DFT results

We ran TASK on Al6AsN5 in R3 and found that its calculated energy gap is 3.63 eV. We ran LAK on Cu3Ni4Zn in I4/mmm (-2.4% equibiaxial strain in (100)) and found that its calculated energy gap is 0.00 eV. When NbPd4Ti in C2/m (same cell size and shape as TiVPd4) is calculated with LDA, the calculated energy gap is 0.00 eV. We ran HSE06 on Cs3F2H4K3 in C2 and found that its calculated energy gap is 4.06 eV. We ran PBEsol on Co5Cr2W in Cmmm and found that its calculated energy gap is 0.00 eV. When Bi2P2ScTi3 in P-3m1 (P3m1 ordering, 2% unlike pairs) is calculated with PBEsol, the calculated energy gap is 0.00 eV. When C8Cr3Hf2Ta3 in P2/m (ε_[001] = +1.5%, uniaxial) is calculated with r2SCAN, the calculated energy gap is 0.00 eV. When BMn in I4_1/amd is calculated with r²SCAN+rVV10, the calculated energy gap is 0.00 eV. When BMn (Pnma) is measured, the band gap is 0 eV (a metal, no gap). We ran HSE06 on Al4Ir4Mn2NiPtTi4 in I-42m (same cell size and shape as Hf4Mn2Ir4NiPtAl4) and found that its calculated energy gap is 0.00 eV. When A15 Ta is calculated with r2SCAN, the calculated energy gap is 0.00 eV. Experiment gives Ta (Im-3m) a band gap of 0 eV (a metal, no gap). When AuMn4Ta in F-43m is calculated with vdW-DF-C09, the calculated energy gap is 0.00 eV. We ran vdW-DF2 on Bi7F11O5 in C2 and found that its calculated energy gap is 3.93 eV. Experiment gives Bi7F11O5 (C2) a band gap of 4.05 eV (UV-vis diffuse reflectance). When AgCdCsS2 in P2/c is calculated with HSE06, the calculated energy gap is 2.96 eV. As measured, AgCdCsS2 (alloy, I4/mmm) has a band gap of 2.42 eV (diffuse reflectance). When InPt2U in I4/mmm is calculated with HISS, the calculated energy gap is 0.00 eV. We ran rVV10 on C4H20Cl6Ir2O6 in P-1 (-0.8% biaxial strain in the (001) plane) and found that its calculated energy gap is 1.89 eV. When Ge3O8Pb in C2/m is calculated with HSE06@PBE, the calculated energy gap is 2.08 eV. When HfZrPtSe6 in Cm is calculated with DD-PBE0, the calculated energy gap is 1.02 eV. We ran PBEsol+D3(BJ) on AlGa3S2Se2 in P3m1 (ε_[1-100] = +1.2%, uniaxial) and found that its calculated energy gap is 1.26 eV. We ran PBEsol on monoclinic Ba2BiO6Ta (-4.5% uniaxial deformation along [010], cell otherwise fixed) and found that its calculated energy gap is 2.05 eV. As measured, Ba2BiO6Ta (R-3) has a band gap of 3.2 eV (film, 40 nm, optical absorption). We ran DSH on C4H12Br4FeP in F-43m (+1% biaxial strain in the (001) plane) and found that its calculated energy gap is 5.95 eV. We ran HSE06 on C4Pb7Si in P3m1 and found that its calculated energy gap is 0.00 eV. We ran evGW@r²SCAN on ZnHgSSe in P3m1 and found that its calculated energy gap is 1.35 eV. When ScB12 in Fm-3m is calculated with WC, the calculated energy gap is 0.00 eV. In the lab, ScB12 (phase not stated) shows a band gap of 0 eV (a metal, no gap). When antifluorite Mg2Sn in Fm-3m is calculated with r2SCAN, the calculated energy gap is 0.18 eV. Measurements on it find a band gap of 0.36 eV (antifluorite, 0 K). When S6SnTiZr in P-31c is calculated with HSE06, the calculated energy gap is 1.11 eV. When AlMn5Si2 in I4/mmm (same cell size and shape as Mn5Ga2Al) is calculated with PBEsol+DMFT, the calculated energy gap is 0.00 eV. When gamma-Cu3Sn (P = 8 GPa) is calculated with PBEsol+D3(BJ), the calculated energy gap is 0.00 eV. In the lab, Cu3Sn (Cmcm) at ambient pressure shows a band gap of 0 eV (metallic, no gap). We ran HSE06 on Al4AsB2N4P in Cm (same cell size and shape as Ga4B2N4AsP) and found that its calculated energy gap is 1.54 eV. We ran WC on GeO5Sc2 in C2/c (ε_[010] = -1%, uniaxial) and found that its calculated energy gap is 4.23 eV. When Ba2LiSr2Zn in Amm2 (same cell size and shape as Ba2Ca2LiZn) is calculated with BEEF-vdW, the calculated energy gap is 0.00 eV. When C4TaV2W in C2/m is calculated with HSE06, the calculated energy gap is 0.00 eV. We ran vdW-DF2 on Hg2Pb2Se5Sn in R3m and found that its calculated energy gap is 0.00 eV.